4H-germanium (P6₃/mmc), +2.25% shear strain between [1-100] and [0001] by mBJ -> computed direct gap Eg,dir 0.537 eV
rock-salt germanium selenide (Fm3̄m), at 0.5 GPa by LDA -> atomic volume 20.8 Å^3/atom [measured: GeSe (Pnma) at ambient pressure: volume 22.91 Å³/atom (diffraction)]
rock-salt lithium chloride (Fm3̄m), +3% biaxial strain in the (111) plane by PBEsol -> average high-frequency dielectric constant 3.025, long-wavelength refractive index n∞ averaged over polarisation directions 1.739, birefringence (ne − no) -0.003, lowest zone-centre optic mode frequency (negative when imaginary) 174.7 cm-1 [measured: unstrained LiCl (Fm-3m): electronic permittivity 2.78; unstrained LiCl (NaCl type, Fm-3m): refractive index 1.662 (at 589 nm, 291 K)]
PbSnSeTe (P4/mmm), +3% biaxial strain in the (001) plane by PBE -> a 4.616 angstrom, c 6.274 angstrom, mass per unit volume 6.613 g/cm^3, mean distance to the closest neighbouring atom 3.137 angstrom, minimum distance from Te to its nearest neighbors 3.137 angstrom, distance from Te to its farthest first-shell neighbor 3.264 angstrom